Calculated properties

GGA-PBEsol predicts that wurtzite boron monophosphide has a softest optical mode frequency at q = 0 (negative if unstable) of 209.6 1/cm, an average lattice thermal conductivity at 300 K of 433.2 W m⁻¹ K⁻¹, a κ<sub>L</sub> (⊥ c, 300 K) of 465.9 W m⁻¹ K⁻¹, a lattice thermal conductivity in the c direction at 300 K of 367.7 W m⁻¹ K⁻¹ and a κ<sub>l</sub>,avg (300 K, no isotope scattering) of 473.4 W m⁻¹ K⁻¹. As measured, BP (F-43m) has a thermal conductivity of 350 W/(m K) (300 K) and a thermal conductivity of 540 W/(m K). As measured, BP (zincblende, F-43m) has a thermal conductivity of 4.6 W/(cm K).
GGA-PBE predicts that L12 Pd3Pt in Pm-3m (remark: doubtful: it includes the strain energy of another functional's geometry) has an alloy formation energy referenced to the Fm-3m phases of palladium and platinum of -15.86 meV per atom.